Computed values

Hf1 Nb1 S4 (P2/m, no. 10), sheet, 1 layer thick / rev-vdW-DF2 / work function φ 5.68 eV
AlNi, (110) film, about 10 Å thick / DFT-PBE / work function φ 4.76 eV
Ni1 Zr1, (001) film, with a thickness of about 8 Å / DFT (LDA) / work function φ 3.62 eV
Ca2 N1 (11-20) (R-3m, no. 166), 5.3 Å thick film / DFT (LDA) / work function φ 2.61 eV [expt.: Ca2 N1 (R-3m): work function 3.5 eV (photoemission)]
CuSn4 (Ccce), (010) surface, 18.1 Å film / PBE+D3(BJ) / work function φ 4.00 eV
bcc Fe (110) (Im-3m, no. 229), 16.0 Å thick film / DFT-PBE / work function φ 4.79 eV [expt.: work function 5.12 eV ((110) face)]
In1 Li1 (110) (Pm-3m, no. 221), 14.2 Å thick film / optB86b-vdW / work function φ 3.60 eV
Fe1 H2 O2, sheet / DFT-r2SCAN (remark: doubtful: two programs disagree under PBEsol) / work function φ 1.36 eV